Calculations on C8H10N2O3 (Cc, monoclinic) (under 8 GPa pressure) with r2SCAN+D3(BJ) yield a calculated energy gap of 2.4 eV. With HSE, we obtain for Ca3NiMnO6 (calcium nickel manganese oxide) (R-3c, rhombohedral) (under biaxial strain of -1.2% in the (11-20) plane) (remark: not the ground state) a calculated energy gap of 4.1 eV. Calculations on Mg1 Se4 Te1 Zn4 (Imm2, orthorhombic) with HSE yield a calculated energy gap of 2.2 eV. Calculations on the Mg-Mn-Co-Pt compound MgMnCoPt (P-42m, tetragonal) with HSE yield a calculated energy gap of 0.0 eV. Calculations on Y4AlIn3O12 (yttrium aluminum indium oxide) (P-1, triclinic) with evGW0@r2SCAN yield a calculated energy gap of 5.1 eV. With HSE, we obtain for C1 Si3 (P3m1, trigonal) a calculated energy gap of 0.0 eV. With GW (G0W0@r2SCAN), we obtain for C18H10S4 (P-1) (at 6 GPa) a calculated energy gap of 1.3 eV. With LDA, we obtain for Y3CuO (P4/mbm) a calculated energy gap of 0.0 eV. Calculations on C7H5Sb (Pc) with r2SCAN+D3(BJ) yield a calculated energy gap of 1.5 eV. With optB88-vdW, we obtain for Bi3 Ga4 Sb1 (R3m, rhombohedral) a calculated energy gap of 0.0 eV. With HSE, we obtain for Cs1 I2 K1 O6 (Pm, monoclinic) (under biaxial strain of -0.75% in the (001) plane) a calculated energy gap of 4.1 eV. With AM05, we obtain for AuCu2AsSe4 (P-42m) a calculated energy gap of 0.0 eV. With HSE, we obtain for ZrNbTi2V2Ru2 (P-4m2) a calculated energy gap of 0.0 eV. With r²SCAN, we obtain for 4H-tin disulfide a calculated energy gap of 1.6 eV. Experimentally, it has a band gap of 2.22 eV (4-layer polytype, optical absorption). Calculations on W2MoTe6 (tungsten molybdenum telluride) (P-6m2, hexagonal) with optPBE-vdW yield a calculated energy gap of 0.8 eV. With HSE, we obtain for YAg2Ga2 (I4/mmm) (on the lattice of YAg2Al2) a calculated energy gap of 0.0 eV. Calculations on Pb2MoWO8 (lead molybdenum tungsten oxide) (I-4, tetragonal) (same cell size and shape as Ba2MoWO8) with TPSS yield a calculated energy gap of 3.5 eV. Calculations on HfMoSn2Se8 (hafnium molybdenum tin selenide) (C2/m, monoclinic) (-2.25% equibiaxial strain in (010), other strain components zero) with r2SCAN+rVV10 yield a calculated energy gap of 0.0 eV. With HSE, we obtain for HfTiSSe3 (Pm) a calculated energy gap of 0.5 eV. With HSE, we obtain for BaBi2Ga2O7 (barium bismuth gallium oxide) (R32, rhombohedral) a calculated energy gap of 4.5 eV. With OFR2, we obtain for the Mn-Fe-Pt-Ni compound Mn4FePtNi4 (P4mm, tetragonal) (under biaxial strain of +1.6% in the (001) plane) a calculated energy gap of 0.0 eV. Calculations on TiNb2WC4 (R3m) with HSE yield a calculated energy gap of 0.0 eV. Calculations on Al1 Cl1 Se1 (Pmmn, orthorhombic) (under 1.5 GPa pressure) with HSE06+D3 (remark: doubtful: two programs disagree under rev-vdW-DF2) yield a calculated energy gap of 2.0 eV. With MS1, we obtain for the Ru-Ga compound RuGa2 (Fddd, orthorhombic) (under biaxial strain of +1% in the (001) plane) a calculated energy gap of 0.3 eV. As measured, unstrained RuGa2 (Fddd) has an optical gap of 0.85 eV (298 K). Calculations on NiIr2Se4 (nickel iridium selenide) (C2/m, monoclinic) (ε_[001] = -0.8%, uniaxial) with HSE yield a calculated energy gap of 0.0 eV. With HSE, we obtain for MgCd6S7 (magnesium cadmium sulfide) (R3m, rhombohedral) (under biaxial strain of +0.75% in the (0001) plane) a calculated energy gap of 2.3 eV. With HSE12s, we obtain for lanthanum tantalate (I41/a, tetragonal) (under 20 GPa pressure) a calculated energy gap of 6.3 eV. With optB88-vdW, we obtain for the Ti-Pd-Cu compound Ti4PdCu (P4/mmm, tetragonal) a calculated energy gap of 0.0 eV. With B1WC, we obtain for Al1 Ga1 Mg1 S1 Se2 Te1 (P1, triclinic) (50% unlike-species pairs, P1 ordering) a calculated energy gap of 2.6 eV. Calculations on Al4 B2 P5 Sb1 (P3m1, trigonal) with AM05 yield a calculated energy gap of 0.0 eV. With rVV10, we obtain for CoSn2 (I4/mcm) (-2.25% uniaxial strain along [001]) a calculated energy gap of 0.0 eV. With SCAN+rVV10, we obtain for C4 N4 Pd1 Zn1 (P42/mcm, tetragonal) (under 3 GPa pressure) a calculated energy gap of 4.1 eV.